Crystal & Space group & Case & Theory & Remark & Result & measured \\
\hline
B12AsP & R3m, rhombohedral & - & PBEsol+D3(BJ) & - & bulk elastic modulus 204 GPa & - \\
Al6P2Sb3As & Cm, monoclinic & - & GGA-PBE & - & CBM effective mass 0.35 m₀ & - \\
GeTi2VO8 & Cmm2, orthorhombic & - & mBJ & - & highest spin magnetic moment among all atomic sites 0.879 Bohr magnetons & - \\
GaAl2As2P & P3m1, trigonal & (11-20) surface plane, 4.0 Å slab & GGA-PBEsol & - & ionization potential (IP) 5.6 eV & - \\
ZrSSe & P63mc, hexagonal & neutral Se_Zr, relative to the pure elements, supercell of 24 atoms & PET-OMat-S (machine-learned potential) & doubtful: it includes the strain energy of another functional's geometry & E_form 4.9 eV & - \\
Ga3AlAs4 & Amm2 & - & GGA-PBE & - & unit-cell edge length a 4.077 angstrom; b lattice parameter 8.145 angstrom; lattice constant c 11.50 angstrom & - \\
HfZrN2 & P4/mmm & (110) surface, 6.9 Å film & GGA-PBE & - & avg. NN distance r_NN 2.217 angstrom; film thickness t from the outermost nuclear positions 4.781 angstrom; separation of the closest pair of atoms 2.140 angstrom & - \\
Ga3As2P & I-4m2, tetragonal & (100) surface plane, 6.0 Å slab & r²SCAN+rVV10 & - & computed direct gap E_g,dir 1.045 eV & - \\
TaNbCN & R3m & neutral Ta vacancy, 28-atom cell & GGA-PBE & - & average nearest-neighbor outward relaxation at the defect site 0.064 angstrom; greatest distance moved by any host atom 0.173 angstrom & - \\
tetragonal LaVO4 & I41/amd, tetragonal & - & WC & - & volume 15 Å3/atom & LaVO4 (P21/c): volume 13.90 Å³/atom (293 K, diffraction) \\
Hg4CdSeTe4 & R3m, rhombohedral & (11-20) surface plane, 9.1 Å slab & PBE+D3(BJ) & doubtful: it includes the strain energy of another functional's geometry & surface energy γ 0.3 J m-2 & - \\
CaZnSnSe4 & Aem2, orthorhombic & - & GGA-PBEsol & - & E_form -0.8 eV per atom & - \\
Ni2SbTe2 & P63/mmc, hexagonal & (11-20) surface plane, 5.8 Å slab & GGA-PBE & - & work function Φ 4.8 eV & - \\
monoclinic HfO2 & P21/c & (001) surface, 10.3 Å film & MS2 & - & electron affinity (EA) 3.3 eV & HfO2 (phase not stated): electron affinity 2.7 eV \\
SrZn2Sb2 & P-3m1, trigonal & neutral V_Sr, relative to the pure elements, supercell of 30 atoms & GGA-PBEsol & - & E_form 3.3 eV & - \\
PdPb4 & Ccce, orthorhombic & - & GGA-PBEsol & - & D_calc 11.57 g/cm3; avg. NN distance r_NN 2.863 angstrom; unit-cell edge length a 6.708 angstrom; b lattice parameter 12.19 angstrom; lattice constant c 6.567 angstrom; mean Pd–neighbor distance (8 nearest neighbors) 2.882 angstrom & - \\